| formula | symmetry | case | method | remark | ω_max(Γ) [cm-1] | lab value |
|---|---|---|---|---|---|---|
| trigonal NbWIrO₉ | P3m1 | - | PET-OMat-S (machine-learned potential) | without LO-TO splitting | 960 | - |
| rhombohedral NaLi₂P | R3m | - | PET-OMat-S (machine-learned potential) | without LO-TO splitting | 460 | - |
| tetragonal SiO₂ | I-42d | +1% uniaxial strain along [110] | PBEsol | without LO-TO splitting | 1106 | unstrained SiO2 (P42/mnm): highest zone-centre phonon = 966.2 cm⁻¹ (Raman) |
| orthorhombic AgTlTe | Pnma | +1.6% biaxial strain in the (001) plane | PBEsol | without LO-TO splitting | 142 | - |
| Ti7MnGe4 | C2/m | -0.8% biaxial strain in the (001) plane | PET-OMAD-S (machine-learned potential) | without LO-TO splitting | 372 | - |
| monoclinic ordered ScInSe₂.₅S₀.₅ | Cm | on the lattice of Y2In2Se5S | r2SCAN+D3(BJ) | without LO-TO splitting | 280 | - |
| rhombohedral Cu₂Ge₃S₂Se₃ | R3m | at 0.5 GPa | PET-OMat-S (machine-learned potential) | without LO-TO splitting | 233 | - |
| L12 Fe₃Ga | Pm-3m | - | LDA | without LO-TO splitting | 312 | - |